First-principles data

| Formula | Space group | Method | Result | expt. |
|---|---|---|---|---|
| Fe2Ca3O5Br2 | I4/mmm | r²SCAN+U | net spin moment 0.00 μ_B/atom | - |
| Mn5Ni2O12 | P-1 | GGA-PBE | max. atomic moment 2.37 μ_B; magnetisation μ0M 0.67 T; energy by which FM order is favored over the best competing order -117.1 meV per magnetic atom | - |
| MnYAs2 | P21/m | r²SCAN | mean atomic volume 19.7 Å³ per atom | - |
| TlNaCs2F6 | Fm-3m | r²SCAN+rVV10 | formation energy -2.75 eV/atom | - |
| SnTl4Te3 | I4/mcm | r²SCAN+rVV10 | mean atomic volume 31.7 Å³ per atom | volume 31.84 Å³/atom (diffraction) |
| AlVFe2 | P4/mmm | r²SCAN | mean atomic volume 11.3 Å³ per atom | - |
| zirconium monobromide | C2/m | GGA-PBE | formation energy -0.87 eV/atom | - |
| PrPt4B | P6/mmm | r²SCAN | calculated density 15.56 g/cm³; decomposition energy (negative if stable) 3 meV per atom; DOS at the Fermi level 0.30 per eV per atom | - |
| ThLaPS3 | Pc | r²SCAN | net spin moment 0.00 μ_B/atom | - |
| Pt3Na2S4 | R-3m | HSE06 | calculated smallest direct band-gap energy Eg,dir 2.42 eV; calculated density 5.94 g/cm³; decomposition energy (negative if stable) 120 meV per atom | - |
| FeYC2 | Amm2 | r²SCAN | formation energy -0.28 eV/atom | - |
| K2As | Immm | HSE06 | net spin moment 0.00 μ_B/atom | - |
| Ba2GeP4 | I-42d | r²SCAN | calculated density 4.15 g/cm³; decomposition energy (negative if stable) -3 meV per atom; crystal binding energy relative to isolated atoms 3.94 eV/atom | - |
| thorium pyrophosphate | R-3 | r²SCAN+rVV10 | calculated electronic band gap 6.00 eV | - |
| Fe7MnC | I-4m2 | r²SCAN | formation energy 0.10 eV/atom | - |
| PtNi2O4 | Cmmm | PBE+U | max. atomic moment 1.71 μ_B; magnetisation μ0M 0.00 T; energy by which FM order is favored over the best competing order -61 meV per magnetic atom | - |